formula & space group & case & theory & remark & result & observed \\
\hline
Sn$_{3}$O$_{4}$ & Pbam, #55 & evaluated at temperature T = 600 K & DFT (r2SCAN) & - & frequency below which heat is carried (50%) 48 cm-1; frequency below which heat is carried (90%) 208 cm-1 & - \\
HoOCl & P4/nmm, #129 & free holes & hybrid DFT (HSE06) & - & Seebeck coefficient at 900 K (doping 1e+18 per cm³) 846 μV/K; Seebeck coefficient at 900 K (doping 1e+19 per cm³) 648 μV/K; Seebeck coefficient at 900 K (doping 1e+20 per cm³) 450 μV/K; Seebeck coefficient at 900 K (doping 1e+21 per cm³) 258 μV/K & - \\
ScTaO$_{4}$ & Pnc2, #30 & evaluated at temperature T = 300 K & DFT (r2SCAN) & - & frequency below which heat is carried (50%) 67 cm-1; frequency below which heat is carried (90%) 212 cm-1 & - \\
WSe$_{2}$ & P6$_{3}$mc, #186 & - & r2SCAN and r2SCAN+rVV10 & - & electronic permittivity 11.6; ionic permittivity 0.12; refractive index 3.41; birefringence 1.322; reflectance below the gap 0.298; electronic polarisability 11.6 Å³ per formula unit & WSe2 (P63/mmc): refractive index = 4.5; WSe2 (layered, uniaxial, P63/mmc): size of the birefringence = 1.34 (at 1550 nm, optically negative, spectroscopic ellipsometry) \\
NiCrO$_{4}$ & Cmcm, #63 & evaluated at temperature T = 300 K & r2SCAN+U & - & frequency below which heat is carried in 100 nm grains (50%) 105 cm-1; frequency below which heat is carried in 100 nm grains (90%) 220 cm-1 & - \\
open-framework Si (Si24) & - & evaluated at temperature T = 300 K & DFT (r2SCAN) & - & median free path (heat carriers) 310 nm; median speed (heat carriers) 4.5 km/s; median lifetime (heat carriers) 69 ps & - \\
Cu2CdSiSe2S2 & C2 & - & r2SCAN + SOC & The undoped crystal's own electrons and holes change the coefficient by 10 μV/K or more up to 10¹⁸ per cm³ at 900 K, and the second set's often at heavier doping and lower temperature too. Those values hang on the gap, and on giving electrons and holes the same relaxation time. r2SCAN usually makes a gap too narrow. HSE06 gives these bands a gap of 1.85 eV & undoped Seebeck coefficient with scattering by density of states (600 K) -870 μV/K; undoped Seebeck coefficient with scattering by density of states (900 K) -560 μV/K & - \\
Sr$_{3}$CoInO$_{6}$ & R$\bar{3}$c, #167 & - & hybrid DFT (HSE06) & - & electronic permittivity 4.05; refractive index 2.01; birefringence 0.162; reflectance below the gap 0.113; electronic polarisability 17.7 Å³ per formula unit & - \\